Within RPBE, cubic perovskite MgKF3 (space group Pm-3m, #221) (ε_biax = -1% in the (110) plane) is found to have a lowest Γ-point phonon frequency excluding acoustic modes (imaginary reported as negative) of 130.3 cm⁻¹.
orthorhombic YLaO3 (space group Pnma, #62) (initial space group Pna21) was studied in DFT-LDA (remark: doubtful: it includes the strain energy of another functional's geometry), where its enthalpy of formation equals -3.76 eV/atom.
CuBiSCl2 (space group Cmcm) (+2% uniaxial strain along [100]) was studied in DFT-LDA, where its theoretical energy gap equals 0.39 eV. As measured, CuBiSCl2 (Cmcm) has an optical gap of 1.25 eV (at an unstated temperature, by diffuse reflectance, on a polycrystalline sample).
Within DFT (PBE), BiGaO3 (space group I4/mcm) is found to have a density of 9.063 g/cm3, an average nearest-neighbor distance of 2.088 Å, a cell parameter a of 5.487 Å, a cell length c of 7.952 Å and a mean bond length between the Bi site and its 4 nearest neighbours of 2.463 Å.